monoclinic Hf2ZrPtS8 (hafnium zirconium platinum sulfide) (space group C2/m) by HSE06 → mean distance from the Zr site to its 6 nearest neighbours 2.565 Å
cubic YPdP (yttrium palladium phosphide) (space group F-43m) by PBEsol → volume 19.6 Å³ per atom
cubic intermetallic TiNbV4 (space group F-43m) by MS2 → density of states within about 0.2 eV of the Fermi level 1.916 states/eV per atom
Ba2TcH7 (space group Cm), +4.5% shear strain between [001] and [010] by PBEsol (remark: doubtful: the cell may not be fully relaxed) → shortest distance from H to its first shell of neighbours 1.665 Å, longest distance from H to its first shell of neighbours 1.968 Å
rhombohedral Al6BAs7 (space group R3m) by r²SCAN → volume 21.7 Å³ per atom
Ti2Sn (space group P63/mmc), +3% biaxial strain in the (0001) plane, other dimensions held by PBEsol → lowest optical phonon at the zone centre (negative if imaginary) 79.64 cm⁻¹
NiAuAl2 (space group P3m1) by EAM (force field) (remark: doubtful: it relaxed to a cell whose proportions differ from the given one's by over 8%; without LO-TO splitting) → highest zone-center phonon 263 cm⁻¹
SrPd2Ge2 (space group I4/mmm) by AM05 → density of states within about 0.2 eV of the Fermi level 0.548 states/eV per atom
CsS (space group P-6m2) by r²SCAN → theoretical band gap 1.76 eV
trigonal ordered Sn1.25Si0.75C (space group P3m1) by r²SCAN → density 5.609 g/cm³, mean distance to the nearest neighbour 2.191 Å, lattice constant a 3.262 Å, lattice constant c 23.32 Å, mean distance from the C site to its 4 nearest neighbours 1.989 Å
rhombohedral MgTe (magnesium telluride) (space group R-3m), -1% axial strain in the [11-20] direction by PET-OMat-S+D3(BJ) (machine-learned potential) → volume 31.6 Å³ per atom; vs experiment: unstrained MgTe (P63mc): volume 33.00 Å³/atom (diffraction)
Zn2OS (space group I-42d), -1.2% biaxial strain in the (100) plane by PBEsol on HSE06 bands + spin-orbit coupling → electron mobility at 300 K (mean over directions) 402.4 cm²/(V s), electron mobility at 300 K (in the strained plane, on average) 404.0 cm²/(V s), electron mobility at 300 K (normal to the strained plane) 399.4 cm²/(V s), hole mobility at 300 K (mean over directions) 19.66 cm²/(V s), hole mobility at 300 K (in the strained plane, on average) 24.59 cm²/(V s), hole mobility at 300 K (normal to the strained plane) 9.796 cm²/(V s)
cubic Sc3ZnS (scandium zinc sulfide) (space group Pm-3m) by r²SCAN → formation energy -0.80 eV per atom
rhombohedral Ti2Pt2GeSi (space group R3m) by PBEsol → elastic Debye temperature 349.1 K
trigonal intermetallic Cu2Al3 (space group P-3m1) by PBEsol → bulk modulus 112 GPa
tetragonal ordered Ba0.5Ca0.5Y2 (space group P4/mmm) by HSEsol → lowest optical phonon at the zone centre (negative if imaginary) -27.52 cm⁻¹
trigonal VWSe3Te (space group P3m1) by rVV10 → magnetic moment 0.15 μB per atom
trigonal intermetallic Fe2Co (space group P-3m1), -3% isotropic strain within the (0001) plane by r2SCAN+rVV10 → theoretical band gap 0.00 eV
monoclinic intermetallic Ca4Pd4ZnAg (space group C2/m) by PET-OMat-S (machine-learned potential) → formation energy -0.66 eV per atom
Ca2Pd3Si (space group R-3m), +1% biaxial strain in the (11-20) plane by optB88-vdW → density of states within about 0.2 eV of the Fermi level 0.334 states/eV per atom, energy relative to the unstrained cell 2.068 meV/atom, mean in-plane stress, positive in tension 1.802 GPa
HfTa3Nb2Au2 (space group I4mm) by r²SCAN → density of states within about 0.4 eV of the Fermi level 0.818 states/eV per atom, highest zone-centre vibration of the computed cell 228.0 cm⁻¹, energy of mixing from Ta2NbAu and Hf2NbAu in the P4/mmm structure -4.131 meV/atom
orthorhombic intermetallic ScZn2 (space group Cmmm) by r2SCAN+D3(BJ)-ATM → density of states within about 0.4 eV of the Fermi level 0.613 states/eV per atom, Drude plasma energy (mean over directions) 5.728 eV, resistivity times mean free path, ρλ (mean over directions) 9.762 10⁻¹⁶ Ω m², energy relative to the P6/mmm structure 0.04 meV/atom
tetragonal Al3P2As (space group P-4m2) by r²SCAN → hole mass (harmonic mean over directions) 0.374 m_e
Ga2Al4N5P (space group P3m1), +0.75% biaxial strain in the (11-20) plane by r²SCAN → density of states within about 0.4 eV of the Fermi level 0.045 states/eV per atom, energy relative to the unstrained cell 1.479 meV/atom, mean in-plane stress, positive in tension 2.636 GPa